HSE06 predicts that CsGaSCl2 [#71] has a computed min. direct gap of 4.66 eV, a computed E_g (with SOC) of 4.66 eV, a crystal density of 2.77 g/cm3 and a formation energy with respect to competing phases of 17 meV/atom.
r²SCAN predicts that PON [Ima2] has a computed min. direct gap of 6.40 eV.
HSE06 predicts that ordered CdGa0.5Al0.5SbTe [#6] has a computed min. direct gap of 1.40 eV.
HSE06 predicts that Cd4Te3Se [P-43m] has a computed min. direct gap of 1.44 eV.
r²SCAN gives V2MnFe6Al3 [Immm] a computed min. direct gap of 0.50 eV.
HSE06 gives InSbSe3 [#12] a computed min. direct gap of 1.42 eV. Experiment gives InSbSe3 (Pnma) a band gap of 0.92 eV (optical measurement).
HSE06 predicts that Li2SrSiTe4 [#152] has a computed min. direct gap of 2.54 eV.
HSE06 predicts that RbTeO3 [#15] has a computed min. direct gap of 1.90 eV.
HSE06 gives SrTeO3 [#14] a computed min. direct gap of 5.22 eV, a crystal density of 5.02 g/cm3 and a formation energy with respect to competing phases of -16 meV/atom. Experimentally, SrTeO3 (phase not stated) has a density of 4.82 g/cm³.
r²SCAN predicts that BaWO3F2 [Pm] has a computed min. direct gap of 4.29 eV and a computed E_g (with SOC) of 4.12 eV.
HSE06 predicts that Ag2Zn2ThSiO4(AsO4)2 [#15] has a computed min. direct gap of 3.09 eV.
HSE06 predicts that barium silver phosphide (BaAgP3) [#19] has a computed min. direct gap of 1.59 eV.
HSE06 predicts that calcium iron nitride (Ca11Fe2N10) [#8] has a computed min. direct gap of 1.60 eV.
HSE06 gives magnesium beryllium oxide (MgBe2O3) [#44] a computed min. direct gap of 6.88 eV, a crystal density of 3.04 g/cm3 and a formation energy with respect to competing phases of 128 meV/atom.
r²SCAN gives calcium hafnium vanadium oxide (CaHfV2O8) [#82] a computed min. direct gap of 2.74 eV.
HSE06 gives strontium tin phosphide (SrSn2P2) [#166] a computed min. direct gap of 0.23 eV, a crystal density of 4.93 g/cm3 and a formation energy with respect to competing phases of 0 meV/atom.
HSE06 gives Zn3CoS4 [I-42m] a computed min. direct gap of 3.36 eV.
HSE06 predicts that magnesium telluride (MgTe9) [#5] has a computed min. direct gap of 1.05 eV.
HSE06 gives mercury beryllium telluride (HgBe4Te5) [#119] a computed min. direct gap of 2.24 eV.
HSEsol gives CdSiAs2 [#33] a computed min. direct gap of 1.66 eV and a crystal density of 5.15 g/cm3. As measured, CdSiAs2 (I-42d) has a band gap of 1.55 eV. As measured, CdSiAs2 (chalcopyrite, I-42d) has a density of 5.12 g/cm³ (X-ray density, X-ray diffraction).
HSE06 gives In2GeSe [#122] a computed min. direct gap of 0.49 eV.
HSE06 predicts that PbSe4 [P21] has a computed min. direct gap of 1.59 eV and a computed E_g (with SOC) of 1.43 eV.
HSE06 predicts that copper niobium molybdenum telluride (CuNbMoTe4) [#57] has a computed min. direct gap of 0.96 eV, a crystal density of 7.51 g/cm3 and a formation energy with respect to competing phases of 45 meV/atom.
HSE06 gives Ag2HgSiS4 [I-4] a computed min. direct gap of 2.16 eV.
HSE06 predicts that BeB2Se4 [#82] has a computed min. direct gap of 2.82 eV.
HSE06 predicts that tantalum iron zinc silicide (Ta2Fe4ZnSi) [#123] has a computed min. direct gap of 1.09 eV.
HSE06 gives LaTiO2N [#46] a computed min. direct gap of 3.11 eV and a computed E_g (with SOC) of 2.97 eV.
HSE06 gives In2ZrSe3 [P21/m] a computed min. direct gap of 0.47 eV.
r²SCAN predicts that MgZnO2 [P63/mmc] has a computed min. direct gap of 2.47 eV. As measured, MgZnO2 (alloy, P63mc) has a band gap of 4.5 eV (film).
r²SCAN gives scandium gallium rhodium oxide (ScGa2RhO6) [#11] a computed min. direct gap of 1.91 eV.
r²SCAN predicts that BaLaMgTaN4 [P21/c] has a computed min. direct gap of 1.75 eV.
HSE06 predicts that CdAl2SnN4 [Pmn21] has a computed min. direct gap of 2.51 eV and a computed E_g (with SOC) of 2.50 eV.